First-principles data

YbPd2 (Fd-3m) | SevenNet-l3i5 (machine-learned potential) | bulk modulus: 108 GPa
Co8Au (I4/mmm, #139) | EAM (force field) | bulk modulus: 174 GPa
Ni2Co3Ru5 (Amm2, #38) | SevenNet-l3i5 (machine-learned potential) | bulk modulus: 252 GPa
γ′-GaSe | rVV10 (remark: doubtful: it relaxed to a cell whose proportions differ from the given one's by over 8%) | bulk modulus: 31 GPa [experimental value: GaSe (P-6m2): bulk modulus = 35.5 GPa (synchrotron X-ray diffraction in a diamond anvil cell)]
BaZn2AlGe (I4mm, #107) | DFT-PBEsol | bulk modulus: 58 GPa
Cd4Zn2Se3STe2 (Cm) | Stillinger-Weber (force field) | bulk modulus: 58 GPa
Zr3S (I-4, #82) | PET-OMat-S (machine-learned potential) | bulk modulus: 114 GPa
W2RuNi (I4/mmm, #139) | MACE-MPA-0 (machine-learned potential) | bulk modulus: 317 GPa